Calculated properties

compound  space group  case  theory  remark  result  observed
Co2 Cu3 Zr3  P$\bar{6}$2m  -  DFT (r2SCAN)  -  electronic DOS in a window of about ±0.2 eV centered on the Fermi energy 0.874 states/eV per atom  -
Fe2 In1 Y2  Cmmm  +1.6% biaxial strain in (010), no Poisson relaxation  hybrid DFT (HSE06)  -  electronic DOS in a window of about ±0.2 eV centered on the Fermi energy 0.527 states/eV per atom; elastic strain energy 6.727 meV/atom; avg. in-plane stress (+ = tension) 3.113 GPa  -
Ni1 Pt3  P4/mmm  under uniaxial strain of +0.8% in the [001] direction  MS-B86bl  -  electronic DOS in a window of about ±0.2 eV centered on the Fermi energy 0.948 states/eV per atom; average electron speed at the Fermi level 4.404 10⁵ m/s; near-E$_F$ spin polarization -7.73 %; largest on-site spin moment 1.035 Bohr magnetons; elastic strain energy 0.527 meV/atom; uniaxial stress σ (positive in tension) 1.698 GPa  -
As1 Ca1 Cu1 F1  P4/nmm  under uniaxial strain of -1% in the [100] direction  r²SCAN+D3(BJ)  -  electronic DOS in a window of about ±0.2 eV centered on the Fermi energy 0.340 states/eV per atom; elastic strain energy 0.197 meV/atom; uniaxial stress σ (positive in tension) -0.790 GPa  -
Fe2 Sb3  R$\bar{3}$c  -1.5% isotropic strain within the (0001) plane  r²SCAN+rVV10  -  electronic DOS in a window of about ±0.2 eV centered on the Fermi energy 0.680 states/eV per atom; near-E$_F$ spin polarization -27.14 %; largest on-site spin moment 2.344 Bohr magnetons  -
TaC (tantalum carbide)  P$\bar{6}$2m  -2% isotropic strain within the (10$\bar{1}$0) plane  DFT (r2SCAN)  -  electronic DOS in a window of about ±0.2 eV centered on the Fermi energy 0.578 states/eV per atom; elastic strain energy 8.242 meV/atom; avg. in-plane stress (+ = tension) -6.319 GPa  -
Fe2 Ni1 Se4  C2/m  -1.5% isotropic strain within the (001) plane  DFT-PBEsol  -  electronic DOS in a window of about ±0.2 eV centered on the Fermi energy 0.763 states/eV per atom; near-E$_F$ spin polarization 2.83 %; largest on-site spin moment 0.708 Bohr magnetons; elastic strain energy 4.316 meV/atom; avg. in-plane stress (+ = tension) -3.056 GPa  -
La2 Na1 Se3  P$\bar{3}$m1  -  DFT-PBEsol  -  electronic DOS in a window of about ±0.2 eV centered on the Fermi energy 0.313 states/eV per atom  -
Co3 Fe3 Mn1 Pt1  P4mm  -  DFT (LDA)  not the ground state; doubtful  electronic DOS in a window of about ±0.2 eV centered on the Fermi energy 1.172 states/eV per atom; near-E$_F$ spin polarization 25.62 %; G$_H$ 161.4 GPa; aggregate Young's modulus Y (VRH) 396.0 GPa; elastic stiffness coefficient c$_{11}$ 388.8 GPa; elastic stiffness coefficient c$_{12}$ 179.9 GPa  -
Fe1 Pt4 Zn1  P4/mmm  -  DFT (r2SCAN)  -  electronic DOS in a window of about ±0.2 eV centered on the Fermi energy 0.525 states/eV per atom; near-E$_F$ spin polarization -32.91 %; G$_H$ 73.90 GPa; aggregate Young's modulus Y (VRH) 199.8 GPa; elastic stiffness coefficient c$_{11}$ 359.3 GPa; elastic stiffness coefficient c$_{12}$ 126.4 GPa  -
Al5 Co2 Ni2 W1  R3m  -  DFT (LDA)  -  electronic DOS in a window of about ±0.2 eV centered on the Fermi energy 0.660 states/eV per atom  -
Nb1 Se4 Zr1  P2/m  under uniaxial strain of -3% in the [001] direction  v2-sregTM  -  electronic DOS in a window of about ±0.2 eV centered on the Fermi energy 0.442 states/eV per atom  -
fct iron platinum  -  applied [110]–[001] shear of +4.5%  DFT (LDA)  -  electronic DOS in a window of about ±0.2 eV centered on the Fermi energy 0.776 states/eV per atom; average electron speed at the Fermi level 4.351 10⁵ m/s; near-E$_F$ spin polarization -13.71 %; largest on-site spin moment 2.692 Bohr magnetons; elastic strain energy 12.01 meV/atom; shear stress τ 6.463 GPa  FePt (P4/mmm): ordered moment = 2.8 μB (for Fe, by neutron diffraction, on a bulk sample)
Hf4MgGaN2  P-6m2  -  DFT-PBEsol  -  electronic DOS in a window of about ±0.2 eV centered on the Fermi energy 0.412 states/eV per atom  -
TaO$_2$ (tantalum dioxide)  Fmm2  -  rVV10  -  electronic DOS in a window of about ±0.2 eV centered on the Fermi energy 0.636 states/eV per atom; average electron speed at the Fermi level 2.144 10⁵ m/s  -
Co1 Si2 Ti2  C2/m  -  optB88-vdW  -  electronic DOS in a window of about ±0.2 eV centered on the Fermi energy 0.779 states/eV per atom  -
PtS2F2  C2/m  at 1.5 GPa  rev-vdW-DF2  -  electronic DOS in a window of about ±0.2 eV centered on the Fermi energy 0.452 states/eV per atom  -
Co1 Pd3  R$\bar{3}$m  -  DFT (r2SCAN)  -  electronic DOS in a window of about ±0.2 eV centered on the Fermi energy 0.881 states/eV per atom; average electron speed at the Fermi level 4.087 10⁵ m/s; near-E$_F$ spin polarization -59.95 %; largest on-site spin moment 2.241 Bohr magnetons; orbital part of the moment on the most strongly magnetic element 0.119 Bohr magnetons  Co1 Pd3 (phase not stated): ordered moment = 1.92 μB (for Co, neutron diffraction)
Co1 Ir1 Y2  P4/mmm  -  DFT-PBEsol  -  electronic DOS in a window of about ±0.2 eV centered on the Fermi energy 0.435 states/eV per atom; average electron speed at the Fermi level 5.412 10⁵ m/s; near-E$_F$ spin polarization 8.26 %; largest on-site spin moment 0.742 Bohr magnetons; magneto-crystalline anisotropy energy per atom (positive values indicate an easy axis) -0.111 meV/atom; magnetocrystalline anisotropy energy per unit volume (positive values favor an easy axis) -0.946 MJ/m³  -
Al2 Au2 Ba1  C2/m  at p = 0.5 GPa  optB86b-vdW  -  electronic DOS in a window of about ±0.2 eV centered on the Fermi energy 0.669 states/eV per atom; relative enthalpy ΔH vs. the P4/nmm polymorph 62.56 meV/atom  -
In2 Pd4 Zr3  P$\bar{3}$m1  -  DFT (r2SCAN)  -  electronic DOS in a window of about ±0.2 eV centered on the Fermi energy 0.500 states/eV per atom  -
Au2 Nb1  P6/mmm  +2% isotropic strain within the (0001) plane  DFT-PBEsol  -  electronic DOS in a window of about ±0.2 eV centered on the Fermi energy 0.324 states/eV per atom; elastic strain energy 17.94 meV/atom; avg. in-plane stress (+ = tension) 8.392 GPa  -
Cu1 Ga2 V1  P4/mmm  -  PBEsol+SOC  -  electronic DOS in a window of about ±0.2 eV centered on the Fermi energy 0.353 states/eV per atom  -
Hg1 Se3 Sn3 Te1  Amm2  lattice fixed to that of PbSn$_3$TeSe$_3$  DFT-PBEsol  -  electronic DOS in a window of about ±0.2 eV centered on the Fermi energy 0.325 states/eV per atom  -